SnO2 (space group Pnma) (on the lattice of TiO2) was studied in mBJ, where its theoretical smallest valence-to-conduction band gap at the same k-point equals 4.240 eV. When SnO2 (P42/mnm) is measured, the band gap is 3.6 eV (n-type).
zinc-blende aluminum arsenide was studied in AFQMC, where its compression modulus equals 79 GPa. Experimentally, it has a bulk modulus of 74 GPa (X-ray diffraction in a diamond anvil cell).
Within MACE-MPA-0 (machine-learned potential), D019 Ni3Sn (+2.4% uniaxial strain along [1-100]) is found to have a softest optical mode frequency at q = 0 (negative if unstable) of 87.71 1/cm.
Within r²SCAN+SOC, Ca1 Pt2 Sn1 (space group P4/mmm) is found to have a mean atomic volume of 19 Å³/atom.